First-principles data

We ran DFT-PBEsol on monoclinic CaP4 (space group P2_1/c) and found that its cell volume per atom is 22.6 Å³/atom.
When NiCuAl (space group Cmcm) (-2.4% biaxial strain in the (010) plane) is calculated with DFT-r2SCAN (remark: without LO-TO splitting), the ω_max(Γ) is 384 cm-1.
When cubic RuGaGe (space group F-43m) is calculated with vdW-DF3-opt2 (remark: without LO-TO splitting), the ω_max(Γ) is 180 cm-1.
When trigonal CuAlSe2 (space group P3m1) is calculated with DFT-HSE06, the cell volume per atom is 22.2 Å³/atom. As measured, CuAlSe2 (I-42d) has a volume of 21.54 Å³/atom (diffraction).
When rhombohedral HgZn3SeTe3 (space group R3m) is calculated with DFT-HSE06, the conduction-band effective mass is 0.09 m_0.
We ran DFT (LDA) on cubic KTaF6 (space group Fm-3m) (remark: doubtful) and found that its conduction-band effective mass is 6.29 m_0.
When Cs2NaRhF6 (space group Fm-3m) is calculated with DFT (LDA), the cell volume per atom is 15.3 Å³/atom.
We ran DFT-r2SCAN on trigonal WTi5C4Si2 (space group P3m1) and found that its crystallographic density D_x is 6.119 g/cc, its mean nearest-neighbour distance is 2.202 angstrom, its lattice parameter along the a axis is 3.072 angstrom, its lattice constant c is 17.51 angstrom and its average distance from the W site to its 3 nearest neighbors is 2.119 angstrom.
We ran DFT-r2SCAN on monoclinic HgZn3S2Se2 (space group Pm) (+1% uniaxial strain along [100]) (remark: without LO-TO splitting) and found that its ω_max(Γ) is 317 cm-1.
We ran SCAN on monoclinic Li2ScBiTe4 (space group P2/m) (remark: doubtful: it includes the strain energy of another functional's geometry) and found that its enthalpy of formation is -0.90 eV atom⁻¹.
We ran DFT-PBEsol on tetragonal Cd5SSe4 (space group I-4m2) (remark: without LO-TO splitting) and found that its ω_max(Γ) is 259 cm-1.
We ran DFT-r2SCAN on triclinic AgBi3S6 (space group P-1) (+1.6% uniaxial strain along [010]) and found that its strain energy per atom is 1.397 meV per atom and its applied uniaxial stress (σ > 0 for tension) is 1.149 GPa.
We ran DFT-r2SCAN on rhombohedral HgHfCl6 (space group R-3) and found that its enthalpy of formation is -1.58 eV atom⁻¹.
We ran DFT-HSE06 on Cs2NaAlBrF5 (space group I4mm) and found that its conduction-band effective mass is 0.49 m_0.
We ran DFT-PBEsol on monoclinic CsLiH4N2 (space group Pm) (remark: without LO-TO splitting) and found that its ω_max(Γ) is 3418 cm-1.
We ran r2SCAN+rVV10 on Mg2Mn2SeTe3 (space group P-4m2) (on the lattice of Mg2Zn2SeTe3) and found that its total magnetic moment per atom is 1.25 μ_B/atom.